## Al4Te2SeS in P3m1, No. 156, under 2 GPa pressure
PBE+D3(BJ) results
remark: without LO-TO splitting
highest-frequency Γ mode without LO–TO splitting: 470 cm^-1

## Sr2HfPbO6 in P4/m
MACE-MPA-0+D3(BJ) (machine-learned potential) results
remark: without LO-TO splitting
highest-frequency Γ mode without LO–TO splitting: 697 cm^-1

## CdLaScO4 in I4mm, No. 107
SevenNet-l3i5 (machine-learned potential) results
remark: without LO-TO splitting
highest-frequency Γ mode without LO–TO splitting: 650 cm^-1

## wurtzite cuprous chloride in P63mc, No. 186, uniaxial strain ε = +0.8% along [1-100]
GFN1-xTB (tight binding) results
remark: without LO-TO splitting
highest-frequency Γ mode without LO–TO splitting: 255 cm^-1
expt.: unstrained CuCl (F-43m): highest zone-centre phonon 173 cm⁻¹ (single crystal, 80 K, Raman)

## GeSi5N8 in Pm, No. 6, +3% [010] uniaxial strain, lateral dimensions fixed
GFN1-xTB (tight binding) results
remark: without LO-TO splitting
highest-frequency Γ mode without LO–TO splitting: 830 cm^-1

## Fe3Ni5 in Pmm2, No. 25
PET-OMat-S (machine-learned potential) results
remark: without LO-TO splitting
highest-frequency Γ mode without LO–TO splitting: 294 cm^-1

## ferroelectric lithium tantalate
SevenNet-l3i5+D3(BJ) (machine-learned potential) results
remark: without LO-TO splitting
highest-frequency Γ mode without LO–TO splitting: 907 cm^-1

## Sn3SiO8 in Immm
MACE-MPA-0 (machine-learned potential) results
remark: without LO-TO splitting
highest-frequency Γ mode without LO–TO splitting: 772 cm^-1